DFT results

Compound & Symmetry & System & Theory & Remark & Result & experiment \\
\hline
Bi8Te3 & R-3m & temperature: 300 & Boltzmann equation in PET-MAD, on a structure that the potential relaxed and DFT didn't & without scattering by electrons; metallic, and in good metals electrons carry most of the heat; the lattice part leaves out scattering by electrons, so may be too high & mean lattice thermal conductivity at 300 K by the Boltzmann equation in a learned potential 1.16 W/(m K); lattice thermal conductivity in its best direction at 300 K by the Boltzmann equation in a learned potential 1.61 W/(m K); mean lattice thermal conductivity with one isotope of each element at 300 K by the Boltzmann equation in a learned potential 1.16 W/(m K) & - \\
BeAl$_2$O$_4$ & Pnma & temperature: 300 & Boltzmann equation in PET-MAD, on a structure that the potential relaxed and DFT didn't & - & mean lattice thermal conductivity at 300 K by the Boltzmann equation in a learned potential 26.36 W/(m K); lattice thermal conductivity in its best direction at 300 K by the Boltzmann equation in a learned potential 30.95 W/(m K); lattice thermal conductivity in its worst direction at 300 K by the Boltzmann equation in a learned potential 19.00 W/(m K); ratio of the best direction's lattice thermal conductivity to the worst's at 300 K by the Boltzmann equation in a learned potential 1.63; mean lattice thermal conductivity with one isotope of each element at 300 K by the Boltzmann equation in a learned potential 26.38 W/(m K); mean width of the phonons, as a share of their frequency, at 300 K by the Boltzmann equation in a learned potential 0.66 % & thermal conductivity = 0.23 W/(cm K) (alexandrite, 300 K) \\
Na$_5$Co$_3$F$_{12}$ & P-1 & temperature: 300 & Boltzmann equation in PET-OMat, on a structure that the potential relaxed and DFT didn't & without scattering by spins & mean lattice thermal conductivity at 300 K by the Boltzmann equation in a learned potential 1.34 W/(m K); lattice thermal conductivity in its best direction at 300 K by the Boltzmann equation in a learned potential 1.52 W/(m K); lattice thermal conductivity in its worst direction at 300 K by the Boltzmann equation in a learned potential 1.22 W/(m K); ratio of the best direction's lattice thermal conductivity to the worst's at 300 K by the Boltzmann equation in a learned potential 1.24; mean lattice thermal conductivity with one isotope of each element at 300 K by the Boltzmann equation in a learned potential 1.34 W/(m K); lattice thermal conductivity along a at 300 K by the Boltzmann equation in a learned potential 1.23 W/(m K) & - \\
GeSe & R3m & temperature: 300, grain: 20 & Boltzmann equation in PET-MAD, on a structure that the potential relaxed and DFT didn't & - & mean lattice thermal conductivity at 300 K by the Boltzmann equation in a learned potential 3.80 W/(m K); lattice thermal conductivity in its best direction at 300 K by the Boltzmann equation in a learned potential 4.59 W/(m K); lattice thermal conductivity in its worst direction at 300 K by the Boltzmann equation in a learned potential 2.21 W/(m K); ratio of the best direction's lattice thermal conductivity to the worst's at 300 K by the Boltzmann equation in a learned potential 2.07; mean lattice thermal conductivity with one isotope of each element at 300 K by the Boltzmann equation in a learned potential 3.89 W/(m K); mean width of the phonons, as a share of their frequency, at 300 K by the Boltzmann equation in a learned potential 2.40 % & GeSe (Pnma): thermal conductivity = 1.8 W/(m K) (polycrystal, 300 K) \\
ordered Mg$_{0.5}$Hg$_{0.5}$Te$_{0.5}$Se$_{0.5}$ & R3m & temperature: 300 & Boltzmann equation in PET-MAD, on a structure that the potential relaxed and DFT didn't & - & mean lattice thermal conductivity at 300 K by the Boltzmann equation in a learned potential 2.07 W/(m K); lattice thermal conductivity in its best direction at 300 K by the Boltzmann equation in a learned potential 2.29 W/(m K); lattice thermal conductivity in its worst direction at 300 K by the Boltzmann equation in a learned potential 1.65 W/(m K); ratio of the best direction's lattice thermal conductivity to the worst's at 300 K by the Boltzmann equation in a learned potential 1.39; mean lattice thermal conductivity with one isotope of each element at 300 K by the Boltzmann equation in a learned potential 2.11 W/(m K); mean width of the phonons, as a share of their frequency, at 300 K by the Boltzmann equation in a learned potential 5.46 % & - \\
AgZnInTe$_3$ & I-42d & temperature: 300 & Boltzmann equation in PET-MAD, on a structure that the potential relaxed and DFT didn't & - & mean lattice thermal conductivity at 300 K by the Boltzmann equation in a learned potential 2.04 W/(m K); mean lattice thermal conductivity with one isotope of each element at 300 K by the Boltzmann equation in a learned potential 2.06 W/(m K); mean width of the phonons, as a share of their frequency, at 300 K by the Boltzmann equation in a learned potential 2.52 %; share of the lattice thermal conductivity that is tunnelling between modes at 300 K by the Boltzmann equation in a learned potential 6.98 %; share of the heat-carrying phonons' scattering that is by four-phonon collisions at 300 K by the Boltzmann equation in a learned potential 19.6 %; free path beyond which half of the heat is carried at 300 K by the Boltzmann equation in a learned potential 85.0 nm & - \\
Sr4N2Se & Pnma & temperature: 300, grain: 20 & Boltzmann equation in PET-MAD, on a structure that the potential relaxed and DFT didn't & - & mean lattice thermal conductivity at 300 K by the Boltzmann equation in a learned potential 1.87 W/(m K); lattice thermal conductivity in its best direction at 300 K by the Boltzmann equation in a learned potential 3.00 W/(m K); lattice thermal conductivity in its worst direction at 300 K by the Boltzmann equation in a learned potential 1.26 W/(m K); ratio of the best direction's lattice thermal conductivity to the worst's at 300 K by the Boltzmann equation in a learned potential 2.38; mean lattice thermal conductivity with one isotope of each element at 300 K by the Boltzmann equation in a learned potential 1.88 W/(m K); mean width of the phonons, as a share of their frequency, at 300 K by the Boltzmann equation in a learned potential 3.16 % & - \\
beta′-MoO3 & P21/c & temperature: 300 & Boltzmann equation in PET-MAD, on a structure that the potential relaxed and DFT didn't & - & mean lattice thermal conductivity at 300 K by the Boltzmann equation in a learned potential 4.86 W/(m K); lattice thermal conductivity in its best direction at 300 K by the Boltzmann equation in a learned potential 5.42 W/(m K); lattice thermal conductivity in its worst direction at 300 K by the Boltzmann equation in a learned potential 4.33 W/(m K); ratio of the best direction's lattice thermal conductivity to the worst's at 300 K by the Boltzmann equation in a learned potential 1.25; mean lattice thermal conductivity with one isotope of each element at 300 K by the Boltzmann equation in a learned potential 4.89 W/(m K); mean width of the phonons, as a share of their frequency, at 300 K by the Boltzmann equation in a learned potential 1.84 % & - \\
SrO$_2$ & C2/c & temperature: 300 & Boltzmann equation in PET-MAD, on a structure that the potential relaxed and DFT didn't & - & mean lattice thermal conductivity at 300 K by the Boltzmann equation in a learned potential 6.82 W/(m K); lattice thermal conductivity in its best direction at 300 K by the Boltzmann equation in a learned potential 7.30 W/(m K); lattice thermal conductivity in its worst direction at 300 K by the Boltzmann equation in a learned potential 6.16 W/(m K); ratio of the best direction's lattice thermal conductivity to the worst's at 300 K by the Boltzmann equation in a learned potential 1.19; mean lattice thermal conductivity with one isotope of each element at 300 K by the Boltzmann equation in a learned potential 6.84 W/(m K); mean width of the phonons, as a share of their frequency, at 300 K by the Boltzmann equation in a learned potential 2.31 % & - \\
Na2WO4 & Fd-3m & temperature: 300 & Boltzmann equation in PET-MAD, on a structure that the potential relaxed and DFT didn't & - & mean lattice thermal conductivity at 300 K by the Boltzmann equation in a learned potential 2.59 W/(m K); lattice thermal conductivity in its best direction at 300 K by the Boltzmann equation in a learned potential 2.59 W/(m K); lattice thermal conductivity in its worst direction at 300 K by the Boltzmann equation in a learned potential 2.59 W/(m K); ratio of the best direction's lattice thermal conductivity to the worst's at 300 K by the Boltzmann equation in a learned potential 1.00; mean lattice thermal conductivity with one isotope of each element at 300 K by the Boltzmann equation in a learned potential 2.67 W/(m K); mean width of the phonons, as a share of their frequency, at 300 K by the Boltzmann equation in a learned potential 3.27 % & - \\
defect chalcopyrite ZnGa$_2$Te$_4$ & - & temperature: 300 & Boltzmann equation in PET-MAD, on a structure that the potential relaxed and DFT didn't & - & mean lattice thermal conductivity at 300 K by the Boltzmann equation in a learned potential 6.15 W/(m K); lattice thermal conductivity in its best direction at 300 K by the Boltzmann equation in a learned potential 6.83 W/(m K); lattice thermal conductivity in its worst direction at 300 K by the Boltzmann equation in a learned potential 5.81 W/(m K); ratio of the best direction's lattice thermal conductivity to the worst's at 300 K by the Boltzmann equation in a learned potential 1.17; mean lattice thermal conductivity with one isotope of each element at 300 K by the Boltzmann equation in a learned potential 6.32 W/(m K); mean width of the phonons, as a share of their frequency, at 300 K by the Boltzmann equation in a learned potential 0.79 % & - \\
Ba$_3$(AsO$_4$)$_2$ & R-3m & temperature: 300 & Boltzmann equation in PET-MAD, on a structure that the potential relaxed and DFT didn't & - & mean lattice thermal conductivity at 300 K by the Boltzmann equation in a learned potential 1.69 W/(m K); lattice thermal conductivity in its best direction at 300 K by the Boltzmann equation in a learned potential 2.07 W/(m K); lattice thermal conductivity in its worst direction at 300 K by the Boltzmann equation in a learned potential 1.50 W/(m K); ratio of the best direction's lattice thermal conductivity to the worst's at 300 K by the Boltzmann equation in a learned potential 1.38; mean lattice thermal conductivity with one isotope of each element at 300 K by the Boltzmann equation in a learned potential 1.69 W/(m K); mean width of the phonons, as a share of their frequency, at 300 K by the Boltzmann equation in a learned potential 4.08 % & - \\
ZnCr$_2$O$_4$ & Fd-3m & temperature: 300 & Boltzmann equation in PET-OMat, on a structure that the potential relaxed and DFT didn't & - & mean lattice thermal conductivity at 300 K by the Boltzmann equation in a learned potential 36.78 W/(m K); lattice thermal conductivity in its best direction at 300 K by the Boltzmann equation in a learned potential 36.78 W/(m K); lattice thermal conductivity in its worst direction at 300 K by the Boltzmann equation in a learned potential 36.78 W/(m K); ratio of the best direction's lattice thermal conductivity to the worst's at 300 K by the Boltzmann equation in a learned potential 1.00; mean lattice thermal conductivity with one isotope of each element at 300 K by the Boltzmann equation in a learned potential 38.15 W/(m K); mean width of the phonons, as a share of their frequency, at 300 K by the Boltzmann equation in a learned potential 0.57 % & - \\
Ni$_3$TeO$_6$ & Ia-3 & temperature: 300 & Boltzmann equation in PET-OMat, on a structure that the potential relaxed and DFT didn't & - & mean lattice thermal conductivity at 300 K by the Boltzmann equation in a learned potential 5.57 W/(m K); lattice thermal conductivity in its best direction at 300 K by the Boltzmann equation in a learned potential 5.57 W/(m K); lattice thermal conductivity in its worst direction at 300 K by the Boltzmann equation in a learned potential 5.57 W/(m K); ratio of the best direction's lattice thermal conductivity to the worst's at 300 K by the Boltzmann equation in a learned potential 1.00; mean lattice thermal conductivity with one isotope of each element at 300 K by the Boltzmann equation in a learned potential 5.59 W/(m K); mean width of the phonons, as a share of their frequency, at 300 K by the Boltzmann equation in a learned potential 2.87 % & - \\
Ag$_2$FeSnSe$_4$ & I-42m & temperature: 300 & Boltzmann equation in PET-OMat, on a structure that the potential relaxed and DFT didn't & without scattering by spins & mean lattice thermal conductivity at 300 K by the Boltzmann equation in a learned potential 1.36 W/(m K); lattice thermal conductivity in its best direction at 300 K by the Boltzmann equation in a learned potential 1.46 W/(m K); lattice thermal conductivity in its worst direction at 300 K by the Boltzmann equation in a learned potential 1.15 W/(m K); ratio of the best direction's lattice thermal conductivity to the worst's at 300 K by the Boltzmann equation in a learned potential 1.27; mean lattice thermal conductivity with one isotope of each element at 300 K by the Boltzmann equation in a learned potential 1.36 W/(m K); lattice thermal conductivity along a at 300 K by the Boltzmann equation in a learned potential 1.46 W/(m K) & - \\
FeCrTeO$_6$ & P4$_2$nm & temperature: 300 & Boltzmann equation in PET-OMat, on a structure that the potential relaxed and DFT didn't & without scattering by spins & mean lattice thermal conductivity at 300 K by the Boltzmann equation in a learned potential 22.47 W/(m K); lattice thermal conductivity in its best direction at 300 K by the Boltzmann equation in a learned potential 26.64 W/(m K); lattice thermal conductivity in its worst direction at 300 K by the Boltzmann equation in a learned potential 20.38 W/(m K); ratio of the best direction's lattice thermal conductivity to the worst's at 300 K by the Boltzmann equation in a learned potential 1.31; mean lattice thermal conductivity with one isotope of each element at 300 K by the Boltzmann equation in a learned potential 22.92 W/(m K); lattice thermal conductivity along a at 300 K by the Boltzmann equation in a learned potential 20.38 W/(m K) & - \\
Sc2IrO6 & P42/mnm & temperature: 300 & Boltzmann equation in PET-OMat, on a structure that the potential relaxed and DFT didn't & without scattering by spins & mean lattice thermal conductivity at 300 K by the Boltzmann equation in a learned potential 10.84 W/(m K); lattice thermal conductivity in its best direction at 300 K by the Boltzmann equation in a learned potential 11.51 W/(m K); lattice thermal conductivity in its worst direction at 300 K by the Boltzmann equation in a learned potential 10.51 W/(m K); ratio of the best direction's lattice thermal conductivity to the worst's at 300 K by the Boltzmann equation in a learned potential 1.09; mean lattice thermal conductivity with one isotope of each element at 300 K by the Boltzmann equation in a learned potential 10.86 W/(m K); lattice thermal conductivity along a at 300 K by the Boltzmann equation in a learned potential 10.51 W/(m K) & - \\